At the DFT (LDA) level, δ-HfN ((001) in-plane biaxial strain of +0.5%) shows a volume per atom of 11.2 Å3/atom. Experimentally, unstrained HfN (Fm-3m) has a volume of 11.53 Å³/atom (diffraction).
At the DFT-r2SCAN level, Mg3Al2S6 (space group R3) shows a volume per atom of 22.9 Å3/atom.
According to DFT-r2SCAN, ordered Cd0.75Zn0.25Se (space group Pm) ([100] axis strained uniaxially by +1.6%) has a volume per atom of 27.4 Å3/atom.
At the DFT-PBE level, orthorhombic MgSiN2 (space group Pna21) ((010) in-plane biaxial strain of -1.2%) shows a volume per atom of 10.8 Å3/atom.
At the DFT-PBEsol level, SrTiN2 (space group P4/nmm) (at 20 GPa) shows a volume per atom of 12.6 Å3/atom.
According to revPBE, ordered Na0.5Li0.5Ta0.5Nb0.5O3 (space group R3) ((11-20) in-plane biaxial strain of -3%) has a volume per atom of 11.5 Å3/atom.
According to DFT-PBEsol, MoV4N5 (space group R-3m) (at 8 GPa) has a volume per atom of 8.6 Å3/atom.
According to MACE-MPA-0+D3(BJ) (machine-learned potential), CdI2-type HfSe2 has a volume per atom of 23.9 Å3/atom.
According to DFT-PBE, TaGeSi (space group I4mm) has a volume per atom of 15.6 Å3/atom.
At the DFT-PBE level, TaLaBa2O6 (space group C2/m) shows a volume per atom of 16.4 Å3/atom.
According to DFT-PBEsol, Ge5C7 (space group Cm) ((010) in-plane biaxial strain of -2.25%) has a volume per atom of 11.8 Å3/atom.
According to DFT-PBE, HfSiO4 (space group Ima2) (-0.5% uniaxial strain along [100]) has a volume per atom of 25.4 Å3/atom. Experiment gives unstrained HfSiO4 (I41/amd) a volume of 10.73 Å³/atom (diffraction).
According to PET-MAD-S 1.6 (machine-learned potential), Al2Sc5N7 (space group R-3m) ([0001] axis strained uniaxially by +2%) has a volume per atom of 10.5 Å3/atom.
At the DFT-PBEsol level, TaTiN2 (space group P4/mmm) ((001) in-plane biaxial strain of +3%) shows a volume per atom of 10.5 Å3/atom.
According to SevenNet-0 (machine-learned potential), CuS (space group P42/mmc) has a volume per atom of 18.2 Å3/atom. In the lab, CuS (P63/mmc) shows a volume of 16.96 Å³/atom (295 K, diffraction).
At the SCAN level, L12 Ir3Ta (space group Pm-3m) ((001) in-plane biaxial strain of +2.25%) shows a volume per atom of 14.7 Å3/atom. Measurements on unstrained Ir3Ta (Pm-3m) find a volume of 14.70 Å³/atom (diffraction).
At the DFT-PBEsol level, V3CB2 (space group Amm2) shows a volume per atom of 9.5 Å3/atom.
According to DFT-PBE, C54 TiSi2 (space group Fddd) (-1.5% uniaxial strain along [100]) has a volume per atom of 14.1 Å3/atom. As measured, unstrained TiSi2 (Fddd) has a volume of 14.14 Å³/atom (diffraction).
At the DFT-r2SCAN level, trirutile Bi2MgO6 shows a volume per atom of 12.8 Å3/atom.
According to PBE+D3(BJ), Ga2TeSe (space group R3m) (at 2 GPa) has a volume per atom of 25.6 Å3/atom.
At the PET-OMAD-S (machine-learned potential) level, wurtzite MgO (space group P63mc) shows a volume per atom of 11.9 Å3/atom. As measured, MgO (Fm-3m) has a volume of 9.35 Å³/atom (300 K, diffraction).
According to BLYP, LiAsF4 (space group Cmmm) (8 GPa) has a volume per atom of 11.7 Å3/atom.
At the DFT (LDA) level, NiRu7 (space group P4/mmm) shows a volume per atom of 13.1 Å3/atom.
At the CHGNet 0.3.0 (machine-learned potential) level, hexagonal LaCl3 (space group P63/m) ((0001) in-plane biaxial strain of -0.8%) shows a volume per atom of 27.3 Å3/atom.